Simulation summary

When LuCu4In (space group F-43m) is calculated with r²SCAN, the lattice constant a is 7.105 Å, the density is 10.07 g/cm³ and the mean distance to the nearest neighbour is 2.655 Å. As measured, LuCu4In (F-43m) has a = 7.149 Å (polycrystal, X-ray diffraction).